DFT results

- CrRh$_4$ [I4/m, #87]: EV93 net magnetic moment μ 0.33 μ_B/atom
- RaSrCaFeO6 [F-43m]: SCAN net magnetic moment μ 0.40 μ_B/atom
- InNi4 [Immm], on the lattice of PtNi4: BEEF-vdW net magnetic moment μ 0.20 μ_B/atom
- ZrFeSb [P6$_3$mc, #186]: DFT-LDA net magnetic moment μ 0.30 μ_B/atom
- BaCo$_2$Si [P6$_3$/mmc, #194]: DFT (PBEsol) net magnetic moment μ 0.36 μ_B/atom
- BaNiC2O6 [R-3m]: LDA+U (remark: not the ground state) net magnetic moment μ 0.20 μ_B/atom
- Co3Ag2Cu2 [Cm], at 5 GPa: DFT (PBEsol) net magnetic moment μ 0.67 μ_B/atom
- Li4CrFe3O8 [P2/m], -2.4% biaxial strain in the (001) plane: DFT (PBEsol) net magnetic moment μ 0.37 μ_B/atom
- Co$_4$PtPdNi$_2$ [Cmmm, #65], 10 GPa: DFT (r2SCAN) net magnetic moment μ 1.25 μ_B/atom
- RhCo$_3$Ni$_2$Ga$_6$ [I4/mmm, #139], under biaxial strain of +3% in the (110) plane, other dimensions fixed: hybrid DFT (HSE06) net magnetic moment μ 0.38 μ_B/atom
- Ti$_8$Co$_6$PdPt [P2/m, #10]: AM05 net magnetic moment μ 0.21 μ_B/atom
- UCuP$_2$ [P4/nmm, #129]: AM05 net magnetic moment μ 0.49 μ_B/atom; vs experimental value: UCuP2 (I4/mmm): saturation moment per atom 0.245 μB (single crystal, magnetisation)
- Eu2H3Cl [P-3m1]: DFT (PBEsol) net magnetic moment μ 2.33 μ_B/atom
- Hf2Ir2Co2SnAl [P-4m2]: DFT (PBEsol) net magnetic moment μ 0.37 μ_B/atom
- FePd$_2$Ni [P2/m, #10], 12 GPa: MN15-L net magnetic moment μ 1.14 μ_B/atom
- VF$_3$ [Pm-3m, #221], AFM ↑↓↑↓: DFT (r2SCAN) net magnetic moment μ 0.00 μ_B/atom
- TiCo2P2 [I4/mmm]: PBEsol+SOC net magnetic moment μ 0.16 μ_B/atom
- Ba2MnNbO6 [Fm-3m], spins alternating (111) planes: DFT (PBEsol) net magnetic moment μ 0.00 μ_B/atom
- CaRuPb$_2$O$_6$ [R-3, #148], uniaxial strain ε = +4.5% along [1-100]: DFT (PBEsol) net magnetic moment μ 0.15 μ_B/atom
- Sr2NiO3Cl [P4/nmm]: AM05 net magnetic moment μ 0.12 μ_B/atom
- Cs$_2$MoOCl$_5$ [I4mm, #107]: MGGAC net magnetic moment μ 0.11 μ_B/atom
- Au$_2$MnSiSe$_4$ [I-42m, #121]: optB86b-vdW net magnetic moment μ 0.62 μ_B/atom
- V$_3$HfCN$_3$ [P4/mmm, #123]: v2-sregTM net magnetic moment μ 0.26 μ_B/atom
- CoAg2Al2 [R3m], spins alternating (0001) planes: DFT (r2SCAN) net magnetic moment μ 0.00 μ_B/atom
- Fe$_5$Pd [P-3m1, #164]: hybrid DFT (HSE06) net magnetic moment μ 2.49 μ_B/atom
- VCl$_3$ [C2/m, #12]: HSE06+D3(BJ) net magnetic moment μ 0.50 μ_B/atom
- Sc$_2$MnMoO$_6$ [R3, #146]: optB88-vdW+U net magnetic moment μ 0.70 μ_B/atom
- Fe$_2$Co$_5$Ni$_5$ [C2/m, #12], -1% isotropic strain within the (010) plane: DFT (r2SCAN) net magnetic moment μ 1.51 μ_B/atom
- MnPd [P4/mmm, #123], 12 GPa: hybrid DFT (HSE06) (remark: not the ground state) net magnetic moment μ 2.33 μ_B/atom
- MoO2 [Pa-3]: hybrid DFT (HSE06) net magnetic moment μ 0.67 μ_B/atom
- Pt$_3$Fe$_2$Ni$_2$ [Imm2, #44], 15 GPa: HISS net magnetic moment μ 1.29 μ_B/atom
- Hf$_2$VSe$_4$Te$_2$ [P3m1, #156]: r²SCAN+D3(BJ) net magnetic moment μ 0.11 μ_B/atom